Computed values

[LDA] MgN4Sr4Zn(1 0 0) surface [#65], d_slab = 10.8 Å (remark: doubtful: it includes the strain energy of another functional's geometry): surface energy = 0.75 J/m²
[PBEsol] HfO4V [#65] (remark: doubtful): density of states within about 0.4 eV of the Fermi level = 0.444 states/eV per atom, spin polarisation near the Fermi level = 97.98 %
[r²SCAN] Ni2B [I4/mcm], Cu substituting for Ni, 1 in 16: lattice constant a = 4.941 Å, lattice constant c = 4.217 Å, mean distance from the doped site to its 15 nearest neighbours = 2.463 Å, change in volume per atom = 0.569 %
[rev-vdW-DF2] C (carbon) [#166], two-dimensional crystal, 2-layer (remark: doubtful: the cells may differ in a second way, such as a distortion that only some of them made, so their differences needn't come from the stated change): mean spacing of the layers = 3.488 Å
[PET-OMAD-S (machine-learned potential)] CdP8Zn3 [#21]: shear modulus (Hill average) = 33.01 GPa, Young's modulus (Hill average) = 83.16 GPa, highest zone-centre vibration of the computed cell = 458.8 cm⁻¹, energy of mixing from CdP2 and ZnP2 in the I4122 structure = 4.385 meV/atom, Poisson's ratio (Hill average) = 0.260, longitudinal speed of sound in a polycrystal = 4.996 km/s
[PBEsol+D3] wurtzite mercury telluride(10-10) surface [#186], d_slab = 16.0 Å: ionization potential = 4.95 eV [measured: HgTe (F-43m): ionisation energy 5.5 eV (photoelectric threshold)]
[PET-OMAD-S (machine-learned potential)] Hf2TiS6 [C2/m], sheet, 1 layer (remark: doubtful: it includes the strain energy of another functional's geometry): formation energy = -1.49 eV per atom
[PBEsol] VW3 [#65]: density of states within about 0.2 eV of the Fermi level = 0.480 states/eV per atom, mean Fermi velocity = 6.226 10⁵ m/s
[PET-OMAD-S (machine-learned potential)] GeC5Si2 [Cm], (010) surface, 6.0 Å film: surface energy = 2.18 J/m²
[r²SCAN] Cs2PdI6 [I4/mmm]: lattice constant a = 9.123 Å, lattice constant c = 9.217 Å, density = 4.907 g/cm³, mean distance to the nearest neighbour = 2.999 Å, shortest distance between two atoms = 2.651 Å [measured: a = 8.987, c = 9.24 Å (single crystal, single-crystal X-ray diffraction)]
[PBE+D2] 4H-zinc sulphide, neutral Va_Zn defect (site 2 of 2), 32-atom supercell at +1.6% equibiaxial strain parallel to (0001), Zn-rich growth conditions (remark: doubtful: it includes the strain energy of another functional's geometry): formation energy = 4.11 eV
[PET-OMat-S (machine-learned potential)] In (indium) [#139], (0 0 1) surface, d_slab = 6.8 Å: surface energy = 0.32 J/m² [measured: In (I4/mmm): mean surface energy 0.6 J/m²]
[r2SCAN+D4] Al2As3In3P2 [#8], neutral Va_As defect (site 2 of 3), 30-site supercell, all Δμ = 0 relative to the elemental phases (remark: doubtful: it includes the strain energy of another functional's geometry): formation energy = 4.27 eV
[LDA] PtSe2Te2Ti [#6], two-dimensional crystal, 2-layer (remark: doubtful): work function = 4.61 eV
[PBE] chalcopyrite silver indium sulfide(1 1 0) surface [#122], d_slab = 6.3 Å: mean distance to the nearest neighbour = 2.453 Å, distance between the film's outermost nuclei = 4.818 Å, shortest distance between two atoms = 2.396 Å
[LDA] rhombohedral Sb [R-3m]: volume = 29.3 Å³ per atom [measured: volume 30.20 Å³/atom (diffraction)]